[HSEsol] monoclinic Li4GeSiTe6 in Cm: computed bandgap energy = 1.4 eV
[DFT (PBE)] GeSb in Fm-3m, on the lattice of SnSb: computed bandgap energy = 0.0 eV
[r2SCAN meta-GGA] hexagonal Fe-Sn compound Fe3Sn in P63/mmc, moments aligned ferromagnetically: computed bandgap energy = 0.0 eV
[HSE06@PBE] rhombohedral CsLaS2 (cesium lanthanum sulfide) in R-3m, +3% equibiaxial strain in (0001): computed bandgap energy = 3.4 eV
[PW91] Fe7W in Im-3m, +0.75% shear strain between [110] and [001]: computed bandgap energy = 0.0 eV
[DFT (PBE)] c-BP: computed bandgap energy = 1.4 eV; vs observed: band gap = 2.2 eV (powder, optical spectroscopy)
[PBE+D3(BJ)] SnP in I4mm: computed bandgap energy = 0.0 eV
[HSE06@PBE] Sn2SeTe, sheet (remark: doubtful: the k-points may have missed a band edge, or a crossing of bands): computed bandgap energy = 1.2 eV